First-principles data

compound & space group & case & lab value & theory & remark & result \\
\hline
Ti3TaSi2 & Cmmm & - & - & HSE06 & - & computed energy gap 0.00 eV \\
cubic WScBaNaO$_{6}$ & F-43m & - & - & PBEsol & without LO-TO splitting & maximum zone-center phonon frequency (no LO-TO splitting) 871 cm^-1 \\
tetragonal Ga$_{2}$CuLaCd & I-4m2 & - & - & PBEsol & - & elastic stiffness coefficient c$_{33}$ 127.6 GPa; elastic stiffness coefficient c$_{44}$ 52.14 GPa; intraband plasma frequency ω$_{p}$ (isotropic average) 5.296 eV; intraband plasma energy for polarisation parallel to the basal plane 4.925 eV; intraband plasma energy for polarisation parallel to the c axis 5.971 eV; ⟨ρλ⟩ (orientational average) 13.90 10⁻¹⁶ Ω m² \\
Rb2PdF5 & P4/mmm & +2.4% biaxial strain in the (100) plane, other dimensions held & - & SevenNet-l3i5 (machine-learned potential) & without LO-TO splitting & maximum zone-center phonon frequency (no LO-TO splitting) 497 cm^-1 \\
L12 Fe$_{3}$Ge & - & uniaxial [111] strain of -1% & unstrained Fe3Ge (P63/mmc): volume = 12.21 Å³/atom (diffraction) & SevenNet-0 (machine-learned potential) & - & volume per atom 12.1 Å3/atom \\
rhombohedral CuBaSi$_{2}$ & R-3m & - & - & PBEsol & - & DOS within ~0.2 eV of E$_{F}$ 0.358 states/eV per atom; shear modulus (VRH average) 35.40 GPa; Hill-averaged Young's modulus 91.12 GPa; elastic stiffness coefficient c$_{11}$ 127.6 GPa; elastic stiffness coefficient c$_{12}$ 55.92 GPa; elastic stiffness coefficient c$_{13}$ 42.29 GPa \\
tetragonal GaZr$_{3}$Hf$_{2}$ & P4/mmm & - & - & LDA & - & DOS within ~0.2 eV of E$_{F}$ 1.256 states/eV per atom \\
cubic Zn$_{3}$BeS$_{4}$ & P-43m & uniaxial [001] strain of +1.6% & - & HSE06 & - & computed direct band gap 3.966 eV \\
CaSnO2S & P4mm & - & - & r²SCAN & - & volume per atom 17.2 Å3/atom \\
rhombohedral OsFrF$_{6}$ & R-3m & - & - & r²SCAN & without LO-TO splitting & maximum zone-center phonon frequency (no LO-TO splitting) 675 cm^-1 \\
rhombohedral B$_{5}$Bi$_{2}$As$_{2}$Sb & R3m & - & - & MACE-MPA-0 (machine-learned potential) & without LO-TO splitting & maximum zone-center phonon frequency (no LO-TO splitting) 504 cm^-1 \\
monoclinic Ba$_{2}$N$_{2}$Cl & C2/c & - & - & r²SCAN & - & volume per atom 23.7 Å3/atom \\